Simulation summary

| compound | space group | case | observed | method | remark | result |
|---|---|---|---|---|---|---|
| tetragonal SiS2 | I-42d | +0.8% biaxial strain in the (001) plane | unstrained SiS2 (bulk chain structure of edge-sharing tetrahedra, Ibam): highest zone-centre phonon = 630 cm⁻¹ (Raman) | PBEsol | without LO-TO splitting | maximum zone-center phonon frequency (no LO-TO splitting) 540 cm⁻¹ |
| In2Ga2BAs5 | I-4m2 | +1.5% uniaxial strain along [110] | - | r²SCAN | - | softest optical mode frequency at q = 0 (negative if unstable) 46.40 cm⁻¹ |
| TaNO | I41md | +1.5% biaxial strain in the (001) plane | - | r²SCAN | - | ε_s 41 |
| Mg₅Cd₃C₄ | P-43m | - | - | GW (G0W0 from HSE06) | - | calculated VBM–CBM gap 0.8 eV |
| rosiaite-type CaSb₂O₆ | - | (0001) biaxial strain, ε = -1.5% | - | mBJ | doubtful | direction-averaged hole mass m_h (harmonic mean) 4.517 m₀ |
| YScIn2N4 | P4mm | +1% biaxial strain in the (001) plane | - | HISS | - | mean atomic volume 13 Å^3/atom |
| TiMnAu₄ | C2/m | - | - | PBEsol+SOC | - | density of states within about 0.2 eV of the Fermi energy 0.492 states/eV per atom; maximum spin magnetic moment on a single atom 3.946 μ_B; highest atom-resolved orbital moment m_L in absolute value 0.031 μ_B |
| BaMgRh₂N₂ | P4/mmm | lattice fixed to that of CaMgRh₂N₂ | - | PBEsol | without LO-TO splitting | maximum zone-center phonon frequency (no LO-TO splitting) 815 cm⁻¹ |
| Y₂ScN₃ | Immm | - | - | HSE06 | - | mean atomic volume 13 Å^3/atom |
| Ni₅AuSn₆ | R-3 | (0001) biaxial strain, ε = -2.25% | - | SevenNet-l3i5 (machine-learned potential) | - | softest optical mode frequency at q = 0 (negative if unstable) 48.70 cm⁻¹ |
| Pd₂Ag₂Zn | I4/mmm | - | - | r²SCAN | - | mean atomic volume 15 Å^3/atom |
| CaSbNO₂ | Ima2 | lattice fixed to that of SrSbNO₂ | - | revPBE0 | - | calculated min. direct gap 2.362 eV |
| ZnInGaZrN₄ | Pm | - | - | PBEsol | - | polycrystalline shear wave velocity 2.925 km s⁻¹; θ_D^el 411.2 K |
| Ir₂AgZn₃ | Cmmm | - | - | PBEsol | - | bulk elastic modulus 191 GPa |
| LiZrSe2 | P-3m1 | - | - | HISS | - | calculated VBM–CBM gap 0.0 eV |
| ZrCu₂Ge₂ | I4/mmm | - | - | HSE06 | without LO-TO splitting | maximum zone-center phonon frequency (no LO-TO splitting) 312 cm⁻¹ |
| CoNi3 | I4/mmm | - | - | HSE06 | doubtful: it relaxed to a cell whose proportions differ from the given one's by over 8%; without LO-TO splitting | maximum zone-center phonon frequency (no LO-TO splitting) 299 cm⁻¹ |
| Zr2PtS3Se3 | P3m1 | - | - | TASK | - | direction-averaged hole mass m_h (harmonic mean) 1.234 m₀ |
| Sr2ZnGa3 | Pmm2 | - | - | PET-OMAD-S (machine-learned potential) | - | heat of formation -0.4 eV/atom |
| La₂SSeH₂ | P-3m1 | lattice fixed to that of Y₂SSeH₂ | - | QSGW | - | calculated min. direct gap 3.467 eV |
| BaCaAg₂AsP | C2/m | - | - | r²SCAN | - | heat of formation -0.9 eV/atom |
| BeCd₂ZnTe₄ | I-4 | - | - | PBEsol | - | heat of formation -0.4 eV/atom |
| BaZn2Ge2 | I4/mmm | - | - | HSE06 | - | mean atomic volume 22 Å^3/atom |
| RbMgZnBO₃Br₂ | R3 | - | - | PBEsol | - | ε_s 5 |